Computed values

* BaTi3O6 in No. 123, external pressure of 6 GPa: PET-OMat-S (machine-learned potential) volume 11.8 Å³ per atom
* YVO3 in No. 74: PBEsol volume 11.0 Å³ per atom; vs experiment: YVO3 (Pnma): volume = 11.14 Å³/atom (diffraction)
* TiSnS3Te in P3m1, +0.5% biaxial strain in the (0001) plane: PBE+D3(BJ) volume 22.6 Å³ per atom
* PbGeSi14 in P-42m: PET-MAD-S 1.6 (machine-learned potential) volume 21.3 Å³ per atom
* K2CoZnF6 in No. 123: PBE+U volume 14.0 Å³ per atom
* TaVSe5 in No. 107, external pressure of 0.5 GPa: PBE volume 37.2 Å³ per atom
* silica in No. 227: PBE+D3(BJ) volume 17.6 Å³ per atom; vs experiment: volume = 15.04 Å³/atom (diffraction)
* Cs2RbMn3F9 in P63/mmc: PBE+U volume 17.4 Å³ per atom
* hcp Ag in P63/mmc: PBEsol volume 16.7 Å³ per atom; vs experiment: volume = 17.81 Å³/atom (diffraction)
* Pb2ScTaS6 in No. 51: PBE volume 23.1 Å³ per atom
* ordered In0.75Ga0.25P in No. 115, +1.6% equibiaxial strain in (001): MACE-MPA-0+D3(BJ) (machine-learned potential) volume 24.8 Å³ per atom
* famatinite Cu3SbS4 in No. 121: PBEsol volume 19.0 Å³ per atom; vs experiment: volume = 19.55 Å³/atom (diffraction)
* α-silicon nitride, -1% [11-20] uniaxial strain: PET-OMAD-S (machine-learned potential) volume 10.5 Å³ per atom; vs experiment: unstrained Si3N4 (P31c): volume = 10.49 Å³/atom (diffraction)
* Ta5WC2N4 in No. 8: PET-OMat-S (machine-learned potential) volume 11.6 Å³ per atom
* CoNiGeSi in No. 4, -1.5% equibiaxial strain in (100): LDA volume 11.1 Å³ per atom
* BiSbSe3 in No. 160: PBE+D3 volume 28.1 Å³ per atom
* HfNb2Mo3N6 in No. 156, +3% [1-100] uniaxial strain: r2SCAN volume 10.7 Å³ per atom
* TaWO4 in No. 113, -1.5% [100] uniaxial strain: PBEsol volume 11.4 Å³ per atom
* TiTaNi3Al3 in No. 160: EAM (force field) volume 14.8 Å³ per atom
* In2GaAl2Sb5 in No. 8, -3% equibiaxial strain in (001): r2SCAN volume 30.4 Å³ per atom
* PtCu5 in No. 12: MEAM (force field) volume 12.5 Å³ per atom
* ordered In1.5Ga0.5O3 in No. 146: MACE-MPA-0 (machine-learned potential) volume 12.3 Å³ per atom
* VMoN2 in No. 164, -3% equibiaxial strain in (0001): PBEsol volume 8.7 Å³ per atom
* rock-salt indium antimonide: r2SCAN volume 28.2 Å³ per atom; vs experiment: InSb (F-43m): volume = 34.12 Å³/atom (diffraction)
* 51R-silicon carbide, +0.75% [0001] uniaxial strain: r2SCAN volume 10.4 Å³ per atom; vs experiment: unstrained SiC (51-layer polytype, R3m): volume = 10.34 Å³/atom (diffraction)
* rock-salt tin telluride in No. 225, +3% equibiaxial strain in (001): PBE volume 34.7 Å³ per atom; vs experiment: unstrained SnTe (Fm-3m): volume = 31.11 Å³/atom (diffraction)
* Hf4CN3 in Pm-3m: PBE volume 11.9 Å³ per atom
* MnFeCoNi in No. 25, -0.8% equibiaxial strain in (001): PET-OMat-S (machine-learned potential) volume 10.6 Å³ per atom
* MgCd3S4 in R3m, +1.6% uniaxial strain along [0001]: MACE-MPA-0 (machine-learned potential) volume 25.7 Å³ per atom
* Co2NiSi6 in No. 71, external pressure of 8 GPa: PBE volume 12.4 Å³ per atom
* Se5S in No. 1, +1% [001] uniaxial strain: PET-OMat-S+D3(BJ) (machine-learned potential) volume 25.0 Å³ per atom
* zinc-blende ZnO: PBEsol+D3 volume 11.7 Å³ per atom; vs experiment: ZnO (P63mc): volume = 11.90 Å³/atom (298 K, diffraction)